Computed values

We ran DFT (LDA) on SrTaNb2O6 (space group #38) (-2% biaxial strain parallel to (100)) and found that its density of states within about 0.2 eV of the Fermi energy is 0.424 states/eV per atom and its mean biaxial stress (tension positive) is -7.378 GPa. When rutile-type RuO2 (+2.4% biaxial strain parallel to (001)) is calculated with DFT-PBEsol, the density of states within about 0.2 eV of the Fermi energy is 0.697 states/eV per atom, the E_strain is 13.95 meV per atom and the mean biaxial stress (tension positive) is 8.802 GPa. We ran optB88-vdW on NbAg2 (space group #139) (under 9 GPa pressure) and found that its density of states within about 0.2 eV of the Fermi energy is 0.690 states/eV per atom and its mean carrier speed at the Fermi energy is 5.423 10⁵ m/s. When GeSi3C4 (space group #25) (-1% biaxial strain parallel to (001)) is calculated with rev-vdW-DF2, the density of states within about 0.2 eV of the Fermi energy is 0.188 states/eV per atom, the E_strain is 2.745 meV per atom and the mean biaxial stress (tension positive) is -3.849 GPa. We ran DFT-PBE on rock-salt ZrN and found that its density of states within about 0.2 eV of the Fermi energy is 0.332 states/eV per atom, its mean carrier speed at the Fermi energy is 10.21 10⁵ m/s, its Hill shear modulus is 155.5 GPa, its E_Hill is 386.8 GPa, its c11 is 541.5 GPa and its c12 is 106.0 GPa. Measurements on it find a shear modulus of 159 GPa (NaCl type), a Young's modulus of 510 GPa (fcc), a C11 of 471 GPa (295 K, neutron scattering) and a C12 of 88 GPa (rock salt). We ran DFT (LDA) on NbTi3C4 (space group #166) (+2% biaxial (0001) strain at constant perpendicular cell length) and found that its density of states within about 0.2 eV of the Fermi energy is 0.251 states/eV per atom, its E_strain is 16.73 meV per atom and its mean biaxial stress (tension positive) is 13.04 GPa. When Cu3Au3Sn2 (space group P-6m2) (-0.8% biaxial strain in the (10-10) plane) is calculated with DFT-PBEsol, the density of states within about 0.2 eV of the Fermi energy is 0.267 states/eV per atom, the E_strain is 0.315 meV per atom and the mean biaxial stress (tension positive) is -0.496 GPa. When Ru2ClBr5 (space group #38) (-1.5% [100] uniaxial strain) is calculated with DFT-PBE, the density of states within about 0.2 eV of the Fermi energy is 0.706 states/eV per atom. We ran DFT-PBEsol on Sn2Si3 (space group #44) (+0.5% biaxial strain parallel to (100)) and found that its density of states within about 0.2 eV of the Fermi energy is 0.060 states/eV per atom, its E_strain is 0.575 meV per atom and its mean biaxial stress (tension positive) is 0.694 GPa. We ran revTPSS on TiTaVSi6 (space group #3) and found that its density of states within about 0.2 eV of the Fermi energy is 0.291 states/eV per atom. We ran r²SCAN+rVV10 on Si3Ge2Sn (space group #156) and found that its density of states within about 0.2 eV of the Fermi energy is 0.054 states/eV per atom. We ran DFT-PBE on Re2Pb (space group #139) and found that its density of states within about 0.2 eV of the Fermi energy is 0.690 states/eV per atom and its mean carrier speed at the Fermi energy is 4.540 10⁵ m/s.